Lattice constant a: calculated and measured

Rb3CrO8 (I-42m)
- calculated, PBEsol: 6.945 Å
- calculated, HSE06: 7.005 Å
- lab: 6.982 Å (powder X-ray diffraction)

DyMn2Si2 (I4/mmm)
- calculated, PBEsol: 3.852 Å
- lab: 3.923 Å (ThCr2Si2 type, powder, X-ray diffraction)

alpha-quartz BeF2 (P3121)
- calculated, PBE: 4.843 Å
- calculated, r2SCAN: 4.67 Å
- calculated, PBEsol: 4.744 Å
- lab: 4.75 Å (quartz type)
- lab: 4.733 Å (α-quartz type)

ZrPdSn (F-43m)
- calculated, r2SCAN: 6.361 Å
- calculated, PBE: 6.391 Å
- calculated, PBEsol: 6.31 Å
- lab: 6.321 Å (diffraction)

Hf2Pd (I4/mmm)
- calculated, PBEsol: 3.255 Å
- calculated, r2SCAN: 3.268 Å
- calculated, PBE: 3.286 Å
- lab: 3.251 Å (X-ray powder diffraction)

Sb2Te3 (R-3m)
- calculated, PBE+D3(BJ): 4.274 Å
- lab: 4.264 Å
- lab: 4.26 Å

Rb2SrCr2O8 (R-3m)
- calculated, HSE06: 5.779 Å
- lab: 5.745 Å (298 K, powder X-ray diffraction)

HgI (I4/mmm)
- calculated, HSE06+D3: 5.045 Å
- lab: 4.92 Å (tetragonal)
- lab: 4.93 Å (tetragonal)

Ti2Ga3 (P4/m)
- calculated, PBEsol: 6.206 Å
- calculated, r2SCAN: 6.239 Å
- lab: 6.284 Å (Ti2Ga3 type (tP10), X-ray powder diffraction)

PaCl4 (I41/amd)
- calculated, PBEsol: 8.29 Å
- lab: 8.377 Å (ThCl4 type, body-centred tetragonal, X-ray diffraction)

MnCu2Sb (Fm-3m)
- calculated, PBEsol: 6.193 Å
- calculated, r2SCAN: 6.279 Å
- lab: 6.097 Å (L2_1 (Heusler))
- lab: 6.096 Å (Cu2MnAl type)

CsTbS2 (P63/mmc)
- calculated, PBEsol: 4.054 Å
- lab: 4.102 Å